DFT results

Task: estimate the DFT-PBE result for ZrGeSiO6 (P2) (at 10 GPa).
Answer: conduction-band effective mass 0.64 m₀

Task: estimate the DFT-PBEsol result for MgLaYO4 (I4mm) (on the lattice of MgLaScO4).
Answer: mh* (harmonic average over directions) 2.141 m₀

Task: estimate the rVV10 result for carbon (Fmmm).
Answer: largest C–ligand distance in the first coordination shell 1.426 angstrom

Q: What does DFT-PBE give for Ta5W2C7 (R-3m) (+2% uniaxial strain along [1-100], other dimensions held)?
A: The DOS near EF (about ±0.4 eV) is 0.373 states/eV per atom, the energy relative to the unstrained structure is 7.466 meV per atom and the tension-positive uniaxial stress is 10.59 GPa.

Q: What does MACE-MPA-0 (machine-learned potential) give for NbVGa6 (C2/m) (+6.75% shear strain between [100] and [010])?
A: The energy relative to the unstrained structure is 17.09 meV per atom and the shearing stress is 5.253 GPa.

Task: estimate the PET-OMat-S (machine-learned potential) result for FeCo2Pt (Pmm2) (+2.4% uniaxial strain along [010]).
Answer: energy relative to the unstrained structure 5.686 meV per atom and tension-positive uniaxial stress 6.025 GPa

Task: estimate the PET-OMat-S (machine-learned potential) result for CoNiGeSi (P2_1) (-0.5% biaxial strain in the (100) plane).
Answer: atomic volume 11.9 Å³/atom

Task: estimate the DFT (r2SCAN) result for fluorite hafnium dihydride.
Answer: atomic volume 8.7 Å³/atom
When HfH2 (I4/mmm) is measured, the volume is 8.79 Å³/atom (diffraction).

Task: estimate the DFT-PBE result for AgCu2In (F-43m) (at 6 GPa).
Answer: atomic volume 15.3 Å³/atom

Q: What does DFT-PBEsol give for MnFeCo3Ni3 (R-3m) (+1.6% biaxial strain in the (0001) plane, other dimensions held) (remark: doubtful)?
A: The energy relative to the unstrained structure is 7.827 meV per atom.

Q: What does DFT-PBE give for Al3P2Sb (Imm2) (on the lattice of Ga3P2Sb)?
A: The ΘD (elastic) is 412.4 K.

Q: What does TPSS give for BaCaSn2O6 (Amm2) (on the lattice of BaCaTi2O6)?
A: The calculated lowest direct band-gap energy E_dir is 3.601 eV.

Q: What does PET-OMAD-S (machine-learned potential) give for MoVN2 (P4/mmm) (remark: without LO-TO splitting)?
A: The highest optical phonon frequency at Γ is 548 cm^-1.

Task: estimate the DFT-PBE result for Mg2SSe (P3m1) (at 6 GPa).
Answer: calculated lowest direct band-gap energy E_dir 3.206 eV

Task: estimate the DFT-PBEsol result for SnSi3C2Ge2 (Pm).
Answer: atomic volume 15.5 Å³/atom

Q: What does DFT-PBE give for rock-salt GeS (Fm-3m)?
A: The atomic volume is 20.0 Å³/atom.
Measurements on GeS (Pnma) find a volume of 20.48 Å³/atom (diffraction).

Task: estimate the optB88-vdW result for bcc potassium.
Answer: atomic volume 61.9 Å³/atom
Measurements on it find a volume of 72.23 Å³/atom (78 K, diffraction).

Q: What does HSE06@PBE give for In4Ga2P5As (Pm)?
A: The calculated band gap is 1.00 eV.

Q: What does DFT-PBEsol give for Sc3AlN4 (P-43m) (remark: without LO-TO splitting)?
A: The highest optical phonon frequency at Γ is 628 cm^-1.

Task: estimate the MACE-MPA-0 (machine-learned potential) result for Ba3ZrSn2O9 (P4/mmm).
Answer: atomic volume 14.9 Å³/atom

Task: estimate the DFT-PBE result for Cu2Sb-type diiron arsenide (+1.5% biaxial strain in the (001) plane).
Answer: magnetic moment per atom 1.12 Bohr magnetons per atom

Task: estimate the rSCAN result for Tl3ClBr2 (P-6m2) (+1.2% biaxial strain in the (0001) plane).
Answer: calculated lowest direct band-gap energy E_dir 2.397 eV

Task: estimate the hybrid DFT (HSE06) result for potassium tetrachloropalladate(II) (P4/mmm).
Answer: calculated band gap 2.71 eV
As measured, K2PdCl4 (P4/mmm) has an optical gap of 1.83 eV (single crystal, 8 K, optical absorption).

Task: estimate the HSE06@PBE result for SnCN2 (R-3m).
Answer: calculated lowest direct band-gap energy E_dir 2.262 eV

Task: estimate the DFT (r2SCAN) result for SiGe (Ama2) (remark: without LO-TO splitting).
Answer: highest optical phonon frequency at Γ 477 cm^-1
Measurements on Si0.5Ge0.5 (diamond-type random alloy, Fd-3m) find a highest zone-centre phonon of 490 cm⁻¹ (film, 300 K, Raman scattering).

Task: estimate the BLYP result for C14 TiZn2 (P6_3/mmc) (+3% biaxial strain in the (0001) plane) (remark: doubtful).
Answer: DOS near EF (about ±0.4 eV) 1.149 states/eV per atom

Task: estimate the optB88-vdW result for BiTaTe4 (P-6m2) (-0.75% uniaxial strain along [11-20]).
Answer: DOS near EF (about ±0.2 eV) 0.889 states/eV per atom

Q: What does DFT-PBEsol give for Pt2AgZn (Pmmm) (+1% biaxial strain in the (100) plane)?
A: The DOS near EF (about ±0.2 eV) is 0.355 states/eV per atom, the Fermi velocity averaged over the Fermi surface is 7.813 10⁵ m/s, the energy relative to the unstrained structure is 2.692 meV per atom and the mean in-plane normal stress in the tension-positive convention is 2.790 GPa.

Q: What does SevenNet-0 (machine-learned potential) give for In2Au2O3S3 (C2)?
A: The compression modulus is 30 GPa.

Q: What does vdW-DF2 give for Si2GeO6 (C2) (-2% biaxial strain in the (001) plane)?
A: The energy relative to the unstrained structure is 3.224 meV per atom and the mean in-plane normal stress in the tension-positive convention is -2.028 GPa.

Task: estimate the DFT (r2SCAN) result for SnSi11 (C222) (-1.5% biaxial strain in the (001) plane).
Answer: DOS near EF (about ±0.4 eV) 0.338 states/eV per atom and mean in-plane normal stress in the tension-positive convention -3.610 GPa

Q: What does MACE-MPA-0 (machine-learned potential) give for Cd3HgSTe3 (Ima2)?
A: The GH is 13.23 GPa, the modulus of elasticity (Hill average) is 35.36 GPa, the ω_max(Γ) of the simulation cell is 232.4 cm^-1, the energy relative to the R3m ordering is 0.882 meV per atom, the νH is 0.336 and the vL (polycrystal) is 3.030 km/s.